First-principles data

SnSi7Ge2 in Cm; SCAN (remark: doubtful: it includes the strain energy of another functional's geometry); formation energy per atom 0.07 eV atom⁻¹
L12 MnPt3; PBEsol; DOS near EF (about ±0.2 eV) 0.812 states/eV per atom; average vF 4.068 10⁵ m/s; spin polarization around the Fermi energy 29.26 %; maximum local spin moment 3.686 μ_B [measured: ordered moment 3.6 μB (for Mn, 77 K, neutron diffraction with magnetization)]
AlSiP in P3m1, -1.5% biaxial strain in the (0001) plane; LMBJ; calculated energy band gap 1.60 eV
Al5P2As2Bi in R3m, -1.5% biaxial strain in the (0001) plane, other dimensions held; r²SCAN; softest optical mode frequency at q = 0 (negative if unstable) 36.54 cm^-1